Computed values

## Pb6CdSTe6 (R3m, #160), +0.75% (0001) biaxial strain
HSE06 results
volume: 32.6 Å³/atom

## Hf3Al2B4 (R32, #155), +0.8% [1-100] uniaxial strain
LDA results
volume: 12.0 Å³/atom

## Sc3SiO (Pm-3m, #221)
HSE12s results
volume: 15.8 Å³/atom

## Mo2WRh5 (Amm2, #38)
rev-vdW-DF2 results
volume: 14.4 Å³/atom

## RbKCsRhH6 (P3m1, #156)
r²SCAN results
volume: 22.9 Å³/atom

## IrAgCu2Al4 (Cmm2, #35)
r2SCAN+SOC results
volume: 14.0 Å³/atom

## Al2B2SbAs3 (Cm, #8)
r²SCAN results
volume: 19.4 Å³/atom

## InAl2N3 (P-3m1, #164), pressure: 12 GPa
r²SCAN results
volume: 9.3 Å³/atom

## SrZrPt2Zn2 (P-3m1)
r2SCAN+SOC results
volume: 20.6 Å³/atom

## Cs2MgPbSe2S2 (C2)
r2SCAN+SOC results
volume: 32.5 Å³/atom

## In2Ga2PSb3 (R3m, #160)
GGA-PBEsol results
volume: 29.2 Å³/atom

## 2H-silicon
vdW-DF3-opt2 results
volume: 20.4 Å³/atom
experimental value: Si (Fd-3m): volume = 20.02 Å³/atom (diffraction)

## BaZn2GeGa (I4mm, #107)
vdW-DF3-opt2 results
volume: 21.5 Å³/atom

## CsCl-type VRu, +4.5% [111] uniaxial strain
HSE06 results
volume: 13.3 Å³/atom
experimental value: unstrained VRu (Pm-3m): volume = 13.50 Å³/atom (diffraction)

## Ti3Rh (Fm-3m, #225)
HSEsol results
remark: not the ground state
volume: 15.3 Å³/atom

## In2AlP3 (Cmc21)
GGA-PBEsol results
volume: 23.5 Å³/atom